DFT results

Q: What does DFT-r2SCAN give for PtCuAl [P3m1]?
A: The cell volume per atom is 14 Å^3/atom.

Q: What does DFT-PBEsol give for beta-MoSi2?
A: The cell volume per atom is 13 Å^3/atom.
In experiments on MoSi2 (I4/mmm), the volume is 13.42 Å³/atom (diffraction).

Q: What does DFT-r2SCAN give for Al3NP2 [P3m1, trigonal] (-1.6% biaxial strain in the (11-20) plane)?
A: The calculated electronic band gap is 0.6 eV.

Q: What does revPBE give for ZrTaCN [P3m1, trigonal]?
A: The E_form is -1.0 eV/atom.

Task: estimate the MS2 result for NaTaN2 [R-3m, rhombohedral] (remark: doubtful: it includes the strain energy of another functional's geometry).
Answer: E_form -0.9 eV/atom

Q: What does DFT-PBE give for Sc2InN3 [P-3m1, trigonal]?
A: The cell volume per atom is 12 Å^3/atom.

Task: estimate the EAM (force field) result for TaAl3 [P4/mmm, tetragonal] (remark: doubtful: it relaxed to a cell whose proportions differ from the given one's by over 8%).
Answer: cell volume per atom 17 Å^3/atom
As measured, TaAl3 (I4/mmm) has a volume of 15.75 Å³/atom (293 K, diffraction).

Task: estimate the DFT-PBEsol result for half-Heusler LiZnP (at 8 GPa).
Answer: calculated min. direct gap 2.176 eV

Q: What does DFT-PBEsol give for SiSn [R-3m, rhombohedral]?
A: The transverse sound velocity vt of the polycrystalline aggregate is 2.099 km s⁻¹ and the Debye temperature derived from elastic moduli is 234.8 K.

Q: What does DFT-PBEsol give for wurtzite AlN [P63mc] (+2.4% uniaxial strain along [1-100])?
A: The modulus of rigidity (Hill average) is 117.6 GPa, the Hill-averaged Young's modulus is 292.9 GPa, the E(ε) − E(0) is 5.847 meV per atom, the applied uniaxial stress (σ > 0 for tension) is 7.556 GPa and the ν (Hill average) is 0.245.
In experiments on unstrained AlN (P63mc), the shear modulus is 137 GPa (ceramic, 298 K, hot-pressed), the Young's modulus is 345 GPa (bulk value) and the Poisson's ratio is 0.24 (ceramic).

Q: What does optB88-vdW give for B2 MgSc [Pm-3m] (remark: doubtful)?
A: The average Fermi velocity is 3.071 10⁵ m/s.

Task: estimate the DFT-PBEsol result for In3STe2 [P-3m1, trigonal] (on the lattice of Pb3STe2).
Answer: calculated electronic band gap 0.0 eV